First-principles data

DFT-PBE predicts that InAlPAs (P3m1) has a volume of 25 Å³/atom. DFT-r2SCAN gives orthorhombic KAlZr2O6 (Amm2) a volume of 18 Å³/atom. rigid-ion Morse (force field) predicts that SnGeO4 (Cmmm) (-0.8% uniaxial strain along [100]) has a volume of 11 Å³/atom. MEAM (force field) predicts that L12 MnNi3 has a volume of 11 Å³/atom. In the lab, it shows a volume of 11.60 Å³/atom (diffraction). MACE-MPA-0 (machine-learned potential) gives orthorhombic IrSi a volume of 14 Å³/atom. Measurements on IrSi (Pnma) find a volume of 13.99 Å³/atom (diffraction). DFT-PBE gives Ni4GeSi3 (R3) (-3% biaxial strain in the (10-10) plane) a volume of 12 Å³/atom. PET-OMat-S (machine-learned potential) gives tetragonal Sr2ZrRuO6 (P4/mmm) (under 4 GPa pressure) a volume of 13 Å³/atom. MS2 predicts that cubic InAs (F-43m) (under 3 GPa pressure) has a volume of 27 Å³/atom. In the lab, InAs (F-43m) at ambient pressure shows a volume of 27.79 Å³/atom (diffraction). DFT-PBE predicts that orthorhombic SrGa2In2 (Imm2) (-2.4% biaxial strain parallel to (010)) has a volume of 25 Å³/atom. MACE-MPA-0 (machine-learned potential) predicts that ScGaAl2Se6 (R3) has a volume of 22 Å³/atom. DFT-PBE gives HT-LiCoO2 (ε_[0001] = +1.5%, uniaxial) a volume of 8 Å³/atom. In experiments on unstrained LiCoO2 (R-3m), the volume is 8.06 Å³/atom (diffraction). DFT-PBEsol predicts that InGaSe3 (R32) has a volume of 23 Å³/atom. DFT-PBEsol predicts that orthorhombic Sn3Zr3N8 (Imm2) has a volume of 13 Å³/atom. DFT-PBEsol predicts that TaMoC2 (P4/mmm) has a volume of 11 Å³/atom. DFT-PBEsol gives tetragonal Fe2PtNi9 (P4/mmm) (+4.5% biaxial strain parallel to (100)) a volume of 11 Å³/atom. PBE+U predicts that monoclinic VBiO2F2 (C2/c) has a volume of 15 Å³/atom. DFT-PBEsol gives Ba2ZrSnO6 (P4/mmm) a volume of 14 Å³/atom. rVV10 predicts that hexagonal NbMoSe4 (P-6m2) has a volume of 22 Å³/atom. PET-OMAD-S (machine-learned potential) gives hexagonal Ti3P2Se3 (P-62m) a volume of 17 Å³/atom. EAM (force field) gives CuAl7 (C2/m) a volume of 15 Å³/atom. DFT (LDA) predicts that orthorhombic NbSn2 (Fddd) (ε_[010] = +0.5%, uniaxial) has a volume of 22 Å³/atom. Measurements on unstrained NbSn2 (Fddd) find a volume of 22.19 Å³/atom (diffraction). DFT-PBEsol predicts that tetragonal Pb3SnSTe3 (P4/mmm) (-0.5% biaxial strain parallel to (001)) has a volume of 31 Å³/atom. PBE+D3(BJ) predicts that trigonal Mo2S2SeTe (P3m1) has a volume of 19 Å³/atom. SCAN gives rhombohedral ordered Hf0.6Zr0.4N (R-3m) a volume of 12 Å³/atom. DFT-PBEsol predicts that tetragonal HfSnO4 (P4/mmm) (under 4 GPa pressure) has a volume of 11 Å³/atom. DFT-r2SCAN gives rhombohedral Cd3SSe2 (R3) a volume of 28 Å³/atom. DFT-PBEsol predicts that monoclinic Fe3Se4 (C2/m) (+1.6% biaxial strain parallel to (010)) has a volume of 16 Å³/atom. In experiments on unstrained Fe3Se4 (C2/m), the volume is 17.70 Å³/atom (diffraction). PET-MAD-S 1.6 (machine-learned potential) gives rhombohedral ordered Sc0.5In0.5N (R-3m) (ε_[1-100] = +1.5%, uniaxial) a volume of 12 Å³/atom. DFT-PBEsol predicts that orthorhombic TaSi5Ge6 (Pmm2) has a volume of 22 Å³/atom. DFT-PBEsol gives BeO (P42/mnm) a volume of 7 Å³/atom. Experiment gives it a volume of 6.97 Å³/atom (diffraction). MACE-MPA-0 (machine-learned potential) predicts that Sr3TiMoO7 (I4mm) has a volume of 14 Å³/atom. GFN1-xTB (tight binding) predicts that orthorhombic Ga2Al2P3As (Amm2) has a volume of 22 Å³/atom.